Computed values

ZnCd2Hg3Te6 (space group P3m1); r2SCAN; volume: 34.2 Å³/atom
ordered SrRu2Si1.5Ge0.5 (space group Amm2), 2.5 GPa; HSE06; volume: 17.9 Å³/atom
Fe3Zr8Ge (space group P422); r2SCAN; volume: 19.4 Å³/atom
ZrHf2S2Se2Te2 (space group C2/m); r2SCAN+D3(BJ); volume: 26.8 Å³/atom
TiAgCu4 (space group F-43m); WC; volume: 13.1 Å³/atom
AgCaAs (space group F-43m); r2SCAN+D3(BJ); volume: 22.7 Å³/atom; vs observed: AgCaAs (P-62m): volume = 21.32 Å³/atom (diffraction)
Cu2In (space group Cmcm); PBEsol; volume: 14.7 Å³/atom
SrCaZnS3 (space group C2/c); r2SCAN; volume: 23.4 Å³/atom
Sc6YInO12 (space group R-3); r2SCAN; volume: 12.5 Å³/atom
RuPtO4 (space group Cmmm); PBEsol; volume: 10.6 Å³/atom
CuAuV2 (space group P4/mmm); HSE06; volume: 13.7 Å³/atom
MgZnRh2N2 (space group P4/mmm); PBEsol; volume: 11.8 Å³/atom
PtRu3GeSi3 (space group P4mm); r2SCAN; volume: 13.1 Å³/atom
rock-salt CaO (space group Fm-3m), -2% biaxial strain in the (110) plane; rigid-ion Morse (force field); volume: 13.3 Å³/atom; vs observed: unstrained CaO (Fm-3m): volume = 13.94 Å³/atom (298 K, diffraction)
LiNbO3-type ZnSnO3 (space group R3c), +3% uniaxial strain along [1-100]; LDA; volume: 11.1 Å³/atom
RaAuSF (space group P4/nmm); LDA; volume: 20.5 Å³/atom
Ge8SiC (space group Imm2), (001) in-plane biaxial strain of -1.2%; HSE06; volume: 19.8 Å³/atom
Zn4Pd2TaZr5 (space group I4/mmm); r2SCAN; volume: 18.0 Å³/atom
B11 AgTi; AM05; volume: 16.6 Å³/atom; vs observed: AgTi (P4/mmm): volume = 17.17 Å³/atom (diffraction)
CrV (space group Pm-3m); r2SCAN; volume: 12.1 Å³/atom
GeSi5 (space group P3m1), -2.25% biaxial strain in the (0001) plane; r2SCAN; volume: 19.8 Å³/atom
SrZnWO5 (space group C2/c); PET-OMat-S (machine-learned potential); volume: 14.3 Å³/atom
Al3AuLa2CaGe2 (space group Amm2); PET-OMat-S (machine-learned potential); volume: 22.6 Å³/atom
Sn2Ba (space group P63/mmc); r2SCAN; volume: 36.1 Å³/atom; vs observed: Sn2Ba (P-3m1): volume = 34.65 Å³/atom (293 K, diffraction)
Zn3BeO4 (space group P-4m2); PBEsol; volume: 10.4 Å³/atom
sodium hexafluorozirconate (space group P-31m); PBEsol; volume: 14.1 Å³/atom; vs observed: Na2ZrF6 (P21/c): volume = 13.34 Å³/atom (diffraction)
BeS (space group P-3m1), -2% biaxial strain in the (0001) plane; rVV10; volume: 15.4 Å³/atom
Mg4RbSb3 (space group P4/mmm), 2 GPa; optB86b-vdW; volume: 28.7 Å³/atom
Zn7Sb (space group P-6m2); LDA; volume: 16.1 Å³/atom
V2CrMoPt8 (space group Fmmm); r2SCAN (remark: not the ground state; doubtful); volume: 14.7 Å³/atom
AgLiCsCl2I (space group P21); r2SCAN; volume: 32.8 Å³/atom
ordered Mg0.5Hg0.25Zn0.25Se (space group P-4m2); optB88-vdW; volume: 26.6 Å³/atom